Simulation summary

Crystal	Symmetry	System	Method	Result	experiment
zircon-type O$_{4}$VY	-	-	LDA+U	volume 12.9 Å³ per atom	volume = 13.28 Å³/atom (diffraction)
intermetallic MnWCo$_{3}$	Cc	on the lattice of TaWCo3	PBEsol	magnetic moment 0.48 μB/atom	-